[r²SCAN] hexagonal BaAgSb (10-12) [P6_3/mmc]: surface energy per unit area = 0.61 J/m2
[r²SCAN] hexagonal BaAu2 (11-22) [P6/mmm]: surface energy per unit area = 0.58 J/m2
[r2SCAN (on a learned potential's structures, which DFT didn't relax again where its forces were small, with any size correction from that potential's own relaxations)] benitoite-type BaTiGe3O9, ion: Cu, by: interstitial, directions: 1: Em(Cu_i) = 1.56 eV
[r²SCAN] orthorhombic CaPd5 [Cmmm]: mean atomic volume = 16.3 A^3/atom; vs lab value: CaPd5 (P6/mmm): volume = 16.15 Å³/atom (diffraction)